Calculated properties

Experimentally, CdTe (F-43m) has a band gap of 1.4 eV (p-type electrode). cubic cadmium telluride (based on the r²SCAN-rVV10 crystal structure) was studied in LC-ωPBE, where its calculated minimum direct band gap equals 5.94 eV.
In the lab, H3PO4 (P21/c) shows a volume of 9.12 Å³/atom (295 K, diffraction). Within PBE0, phosphoric acid (H<sub>3</sub>PO<sub>4</sub>) [P2<sub>1</sub>/c] is found to have an atomic volume of 11.1 Å³/atom.
Within r2SCAN+D3, perovskite neodymium scandate is found to have an electronic contribution to the dielectric constant of 4.53.
When B2S3 (P21/c) is measured, the formation enthalpy is -252.3 kJ/mol, or -0.523 eV/atom (monoclinic, 298 K). monoclinic diboron trisulfide was studied in rVV10, where its formation energy equals -0.45 eV per atom.